Computed values

- PdPt4FeP [P4/mmm, tetragonal]: DFT-PBEsol volume 14.6 Å³ per atom
- Bi5SiS4 [I4/m]: DFT-r2SCAN volume 26.5 Å³ per atom
- FeSc2CaO6 [R-3, rhombohedral]: DFT-PBEsol volume 11.6 Å³ per atom
- Ca5S4Se [C2/m, monoclinic]: PET-OMat-S (machine-learned potential) volume 24.0 Å³ per atom
- WBa3O6 [Fm-3m, cubic], under 15 GPa pressure: DFT-HSE06 volume 15.5 Å³ per atom
- NpTe [Fm-3m]: OFR2 volume 29.3 Å³ per atom
- HgCd3Zn4Te8 [R3m]: Stillinger-Weber (force field) volume 31.0 Å³ per atom
- C8H9NSe [P-1]: r2SCAN+D3(BJ) volume 10.3 Å³ per atom
- Sn3Pu [Pm-3m, cubic]: SCAN+rVV10 (remark: not the ground state) volume 24.6 Å³ per atom; vs observed: volume = 24.81 Å³/atom (diffraction)
- CaGeSe2O8 [R-3m]: MACE-MPA-0 (machine-learned potential) volume 14.4 Å³ per atom
- Y3ZnGa2 [I4/mmm], I4/mmm order with 67% unlike pairs: DFT-PBEsol volume 21.8 Å³ per atom
- Cu4Pd [C2/m, monoclinic]: EAM (force field) volume 12.5 Å³ per atom; vs observed: Cu4Pd (P42/m): volume = 12.44 Å³/atom (diffraction)
- In2CuNaSe4 [Fmm2, orthorhombic]: DFT-PBEsol volume 26.8 Å³ per atom
- LiAlZr2O6 [Pmm2]: SevenNet-l3i5+D3(BJ) (machine-learned potential) volume 12.9 Å³ per atom
- Ge2N2O [Cmc21, orthorhombic]: DFT-r2SCAN volume 13.9 Å³ per atom; vs observed: volume = 13.68 Å³/atom (diffraction)
- AuRbF4 [P4/mmm, tetragonal]: SG4 volume 19.5 Å³ per atom; vs observed: AuRbF4 (I4/mcm): volume = 18.86 Å³/atom (diffraction)
- Cu3AsSSe3 [Cm, monoclinic]: DFT-PBEsol volume 20.2 Å³ per atom
- PbCdSn4S6 [P2/m], at 2 GPa: DFT-PBEsol volume 22.7 Å³ per atom
- Nb2MgO5 [Cmcm, orthorhombic]: DFT-r2SCAN volume 12.4 Å³ per atom
- Ti2Br5F [Amm2, orthorhombic]: r2SCAN+D3(BJ) volume 27.2 Å³ per atom
- MnCaO2 [P4/mmm, tetragonal]: DFT (LDA) (remark: not the ground state) volume 11.1 Å³ per atom
- MgSn5S6 [C2/m]: DFT-PBEsol volume 22.9 Å³ per atom
- NiCo3Zr2 [R-3m, rhombohedral], (10-10) in-plane biaxial strain of +0.75%: DFT-r2SCAN volume 13.6 Å³ per atom
- FeLa2MgO6 [C2/m, monoclinic], under 4 GPa pressure: PET-OMat-S (machine-learned potential) volume 11.6 Å³ per atom
- Cd6Sr2RaAs6 [P-31m, trigonal]: DFT-r2SCAN volume 27.0 Å³ per atom
- Au3Ir [Pm-3m, cubic]: DFT (LDA) volume 15.8 Å³ per atom
- La2Mn2CGa2 [C2/m]: PET-OMat-S (machine-learned potential) volume 19.3 Å³ per atom
- Na2TaVS4 [P-6m2]: MS0 volume 17.0 Å³ per atom
- PbCoIrMn [F-43m, cubic]: HSE12s volume 16.3 Å³ per atom
- VSb3N5 [Cm]: DFT-PBEsol volume 15.2 Å³ per atom
- Ti5Si [R32], at 7.5 GPa: DFT-PBEsol volume 14.9 Å³ per atom
- TiN [P-6m2, hexagonal]: OFR2 volume 9.7 Å³ per atom; vs observed: TiN (Fm-3m): volume = 9.51 Å³/atom (diffraction)